[r2SCAN] Mg₅In₄Bi [P4/mmm]: ε″ (interband, 3 eV) = 9.0, ε″ (interband, 5 eV) = 1.5
[r2SCAN] ZrWB₂ [Amm2]: calculated Eg^SOC = 0.00 eV
[r²SCAN+rVV10] Sr₆TeSe₃S₂ [C2/m]: E_form = -2.33 eV per atom
[HSE06] CuNiCoF₆ [C2/c]: calculated energy gap = 3.26 eV
[r²SCAN+rVV10] bismuth selenide (Bi₂Se₃) [C2/m] (remark: elastically unstable): crystallographic density Dx = 7.56 g/cm³; vs observed: Bi2Se3 (hexagonal, R-3m): density = 7.5 g/cm³ (298 K)
[r²SCAN+rVV10] Ca₂Sc₂Bi₂As [I4/mmm]: reflectivity (450 nm) = 44 %, reflectivity (550 nm) = 38 %, reflectivity (633 nm) = 39 %, reflectivity (650 nm) = 40 %
[r2SCAN] BiGaO₃ [Pcca]: 6s-projected electron count per Bi site in the occupied bands = 1.7, occupied Bi 6s band center relative to the valence band maximum = -8.24 eV, 6p-projected electron count per Bi site in the occupied bands = 1.3, occupied Bi 6p band center relative to the valence band maximum = -3.73 eV, 4s-projected electron count per Ga site in the occupied bands = 0.5, occupied Ga 4s band center relative to the valence band maximum = -5.93 eV
[r2SCAN] KAgCr2O7 [Pnma]: hole mass along the b-axis = 0.52 m₀, hole effective mass along the a axis = 15 m₀
[r2SCAN] TaCoB₂ [Pnma]: average imaginary part of the interband relative permittivity (800–2500 nm) = 51
[r2SCAN] Mg₈PdIn₂ [Immm]: partial DOS of Pd 4d states at EF per eV and Pd atom = 0.084, partial DOS of In 5s states at EF per eV and In atom = 0.073, partial DOS of In 5p states at EF per eV and In atom = 0.63
[r2SCAN] La10RuAl3 [P63/mmc], 99Ru Mössbauer spectrum: isomer shift (IS) at the Ru site relative to Ru metal = 0.29 mm/s, Mössbauer quadrupole coupling of ruthenium = 0.43 mm/s, principal EFG component Vzz at the Ru site = 5.60 ×10²¹ V/m², (Vxx − Vyy)/Vzz at the Ru site = 0.00
[r2SCAN] DyPt2Si [Pnma]: ωp = 2.77 eV, r.m.s. Fermi speed = 3.72 ×10⁵ m/s, ρλ = 25.5 ×10⁻¹⁶ Ω m², min. plasma freq. = 2.31 eV, largest intraband plasma frequency = 3.01 eV, product of resistivity and electron mean free path along the most favourable axis = 21.8 ×10⁻¹⁶ Ω m²
[r2SCAN] Ca₂Ir₄ZnGa₃ [P4̄m2]: calculated energy gap = 0.00 eV
[r²SCAN+U+rVV10] TlIn2CrBr6 [P21/c]: calculated energy gap = 1.01 eV
[r2SCAN] Cu₂ZnGaS₄ [I4̄2m]: ωp = 2.71 eV, r.m.s. Fermi speed = 2.77 ×10⁵ m/s, ρλ = 21.1 ×10⁻¹⁶ Ω m², min. plasma freq. = 2.48 eV, largest intraband plasma frequency = 2.83 eV, product of resistivity and electron mean free path along the most favourable axis = 19.6 ×10⁻¹⁶ Ω m²
[r2SCAN] HfTiSnC [P6̄m2]: ε″ (interband, 3 eV) = 14, ε″ (interband, 5 eV) = 12
[r²SCAN+rVV10] 1T-titanium diselenide: ωp = 1.64 eV, r.m.s. Fermi speed = 3.63 ×10⁵ m/s, ρλ = 76.4 ×10⁻¹⁶ Ω m², min. plasma freq. = 0.62 eV, largest intraband plasma frequency = 1.96 eV, product of resistivity and electron mean free path along the most favourable axis = 56.2 ×10⁻¹⁶ Ω m²; vs observed: plasma energy = 0.992 eV (single crystal, in the basal plane, 300 K, Drude-Lorentz fit to infrared reflectance)
[r²SCAN+rVV10] Rb₃BAs₂ [C2/c]: elastic constant C11 = 30.8 GPa, elastic constant C12 = 12.1 GPa, elastic constant C13 = 14.1 GPa, elastic constant C22 = 27.0 GPa, elastic constant C23 = 12.6 GPa, elastic constant C33 = 31.0 GPa
[r²SCAN+rVV10] K₃SiTe₃ [C2/m]: E_form = -0.97 eV per atom
[r2SCAN] Pd₆Au₂In [C2/m]: ⟨V_Bader⟩(Pd) = 15.6 Å3, ⟨V_Bader⟩(Au) = 17.8 Å3, ⟨V_Bader⟩(In) = 14.3 Å3
[r²SCAN+rVV10] SrLaCuSe₃ [Pnma]: occupied Se 4p band center relative to the valence band maximum = -2.74 eV
[r2SCAN] Ti₂WPd [P4/mmm]: average volume per atom = 15.7 Å^3/atom
[r2SCAN] Rb3Pr2PmO6 [C2/m]: distance between the nearest promethium and oxygen atoms = 2.41 Å, distance between the nearest praseodymium and oxygen atoms = 2.44 Å, distance between the nearest rubidium and oxygen atoms = 2.95 Å
[HSE06] zirconia (ZrO₂) [C2/m]: calculated smallest direct gap = 6.29 eV, calculated Eg^SOC = 6.03 eV; vs observed: ZrO2 (monoclinic, P21/c): smallest direct gap = 5.3 eV (electron energy loss spectroscopy); ZrO2 (phase not stated): band gap = 5.8 eV (gate oxide)